crystal, space group, system, method, remark, mean atomic volume [Å³/atom], measured
NaTaS3, Amm2, -, DFT-LDA, -, 21.2, -
TiAl3C3, P6_3/mmc, +1% (0001) biaxial strain, MACE-MPA-0 (machine-learned potential), -, 11.2, -
MnFePtNi, Pmmm, +2.4% (001) biaxial strain, DFT-LDA, -, 12.0, -
hexagonal FeGe, P6/mmm, -, DFT-LDA, -, 13.4, FeGe (P213): volume 12.89 Å³/atom (diffraction)
Zn4S2SeTe, Pmm2, -, TPSS, -, 22.6, -
HfSSe, P2/m, +3% (100) biaxial strain, MACE-MPA-0+D3(BJ) (machine-learned potential), -, 23.7, -
LaRuSi, P4/nmm, -4.5% (001) biaxial strain, GGA-PBEsol, -, 19.9, unstrained LaRuSi (P4/nmm): volume 20.92 Å³/atom (diffraction)
Ta2O5, Pmm2, uniaxial strain ε = -1.2% along [010], GGA-PBEsol, -, 12.3, unstrained Ta2O5 (Pmmm): volume 12.73 Å³/atom (diffraction)
rock-salt LaS, Fm-3m, -, GGA-PBEsol, -, 24.4, volume 24.24 Å³/atom (diffraction)
Sn2Si, Imma, uniaxial strain ε = +1% along [010], PET-MAD-S 1.6 (machine-learned potential), -, 29.8, -
SnSe, F-43m, -, rev-vdW-DF2, -, 38.1, SnSe (Fm-3m): volume 27.27 Å³/atom (diffraction)
SrCd3O4, Pm-3m, -, r2SCAN+rVV10, -, 13.9, -
TaTi3Si2Ge2, Pmmm, -, PET-OMat-S (machine-learned potential), -, 15.8, -
CoCuSn2, P-3m1, -1.5% (11-20) biaxial strain, PET-MAD-S 1.6 (machine-learned potential), -, 17.4, -
Li2PBiO6, R3, -, PET-OMAD-S+D3(BJ) (machine-learned potential), -, 9.9, -
PtNi7Si8, Cm, uniaxial strain ε = -1.5% along [010], GFN1-xTB (tight binding), doubtful: it relaxed to a cell whose proportions differ from the given one's by over 8%, 14.2, -